First-principles data

Q: What does PW91 give for TiV2HfO8 in Cmm2 (fixed HfNb2TiO8 cell)?
A: The density of states within about 0.4 eV of the Fermi energy is 0.403 states/eV per atom, the spin polarization P close to the Fermi level is 97.73 % and the largest single-site spin moment (m_max) is 0.985 Bohr magnetons.

Task: estimate the DFT (PBEsol) result for barium orthotitanate (Ba2TiO4) in I4/mmm.
Answer: shear modulus (VRH average) 59.53 GPa, modulus of elasticity (Hill average) 152.6 GPa, c11 216.3 GPa, c12 78.07 GPa and c13 69.34 GPa

Q: What does AM05 give for CoMo2 in Fm-3m?
A: The formation energy from the elements is 0.69 eV atom⁻¹.

Task: estimate the DFT (PBE) result for SnTeO4 in Cmmm.
Answer: directional harmonic mean hole mass ⟨1/m_h*⟩⁻¹ 0.619 m_0

Task: estimate the DFT (PBEsol) result for Mn3BN3 in P4/mmm.
Answer: volume 8.3 Å3/atom

Task: estimate the DFT (PBE) result for Sn2LaKSe6 in P4/mmm (remark: doubtful: it includes the strain energy of another functional's geometry).
Answer: formation energy from the elements -0.76 eV atom⁻¹

Task: estimate the DFT (PBE) result for WZrSi2 in Pmmm (under 3 GPa pressure).
Answer: volume 15.9 Å3/atom

Q: What does DFT (PBEsol) give for ferroelectric LiTaO3 in R3c?
A: The lowest zone-center optical phonon frequency (negative if imaginary) is 140.6 cm⁻¹ and the mean clamped-ion dielectric constant is 5.188.
Experimentally, it has an electronic permittivity of 4.497 (single crystal, in the basal plane, 300 K, polarized infrared reflectivity).

Q: What does HSE06 hybrid DFT give for YScAl2O6 in I-42m?
A: The theoretical bandgap energy is 4.70 eV.

Task: estimate the r2SCAN meta-GGA result for LaPbAlNbO6 in P42/mmc.
Answer: volume 12.2 Å3/atom

Task: estimate the DFT (PBE) result for Sc4CdSnC2 in P-6m2.
Answer: density of states within about 0.2 eV of the Fermi energy 0.684 states/eV per atom

Q: What does DFT (PBE) give for cubic STO?
A: The formation energy from the elements is -3.14 eV atom⁻¹.
As measured, it has a formation enthalpy of -1684 kJ/mol (cubic).

Q: What does DFT (PBEsol) give for hexagonal iron(II) telluride?
A: The D_calc is 8.794 g cm⁻³, the average nearest-neighbor distance is 2.558 angstrom, the unit-cell edge length a is 4.010 angstrom, the c is 4.976 angstrom and the mean Te-site bond distance (CN = 6) is 2.628 angstrom.
As measured, FeTe (P63/mmc) has a = 3.8, c = 5.65 Å (NiAs type). As measured, FeTe (tetragonal, P4/nmm) has a density of 6.8 g/cm³ (298 K).

Task: estimate the r2SCAN meta-GGA result for PtCoHfSi2 in Cmme.
Answer: net magnetization 0.18 μ_B/atom

Task: estimate the DFT (PBEsol) result for Ru6GeSi in R-3m.
Answer: volume 13.5 Å3/atom

Q: What does DFT (PBEsol) give for a sheet of NbSeTe?
A: The average nearest-neighbor distance is 2.650 angstrom, the vertical height h between the lowest and highest atoms is 3.492 angstrom, the unit-cell edge length a is 3.529 angstrom and the mean Nb-site bond distance (CN = 6) is 2.686 angstrom.

Q: What does rSCAN give for cubic gallium arsenide?
A: The theoretical minimum direct band gap is 0.917 eV.
Experimentally, it has a band gap of 1.42 eV (sphalerite, 298 K).

Task: estimate the vdW-DF result for sc arsenic.
Answer: volume 22.8 Å3/atom
When As (R-3m) is measured, the volume is 21.30 Å³/atom (4 K, diffraction).

Q: What does DFT (PBEsol) give for TiVGe2 in Pmmm?
A: The volume is 14.8 Å3/atom.

Q: What does rev-vdW-DF2 give for HfMnO2Br2 in Cmm2?
A: The net magnetization is 0.00 μ_B/atom.

Q: What does DFT (PBE) give for ScInN2 in R-3m?
A: The lowest zone-center optical phonon frequency (negative if imaginary) is 123.8 cm⁻¹, the mean clamped-ion dielectric constant is 9.253, the zero-frequency electronic refractive index (directional average) is 3.042 and the birefringence (n_e − n_o) is -0.065.

Task: estimate the DFT (PBEsol) result for HfZrCN in P-6m2.
Answer: N(E_F) 0.250 states/eV per atom

Task: estimate the DFT (PBE) result for Ti2HfN3 in P21/m.
Answer: polycrystalline P-wave velocity 7.557 km/s, polycrystalline transverse sound velocity 4.447 km/s and Debye temperature (elastic) 672.5 K

Q: What does HSE06@PBE give for K2AgSbBr6 in Fm-3m (on the lattice of K2AgSbCl6)?
A: The theoretical minimum direct band gap is 2.617 eV.

Q: What does DFT-LDA give for L12 GaPt3?
A: The incompressibility is 266 GPa.

Task: estimate the PET-OMat-S+D3(BJ) (machine-learned potential) result for ZrZnI6 in R3.
Answer: shear modulus (VRH average) 8.09 GPa, modulus of elasticity (Hill average) 20.07 GPa, c11 28.65 GPa, c12 12.81 GPa, c13 3.23 GPa and c33 23.33 GPa

Task: estimate the DFT (PBEsol) result for Ga2Ag2SeS3 in P1 ((001) in-plane biaxial strain of -1.2%).
Answer: volume 21.4 Å3/atom

Task: estimate the DFT (PBEsol) result for MnInSr2O5F in Pmmm (remark: not the ground state).
Answer: incompressibility 138 GPa

Q: What does PBE+D3(BJ) give for Al2SeS in P-6m2?
A: The CBM effective mass is 0.50 m_0.

Task: estimate the r2SCAN meta-GGA result for bcc niobium.
Answer: volume 18.0 Å3/atom
Experiment gives Nb (Im-3m) a volume of 18.56 Å³/atom (diffraction).

Q: What does r2SCAN meta-GGA give for Na4PbO3 in Cc?
A: The theoretical minimum direct band gap is 2.598 eV.

Q: What does DFT (PBE) give for rock-salt TaC in Fm-3m (-1% uniaxial strain along [111])?
A: The volume is 11.2 Å3/atom.
In the lab, unstrained TaC (Fm-3m) shows a volume of 11.04 Å³/atom (diffraction).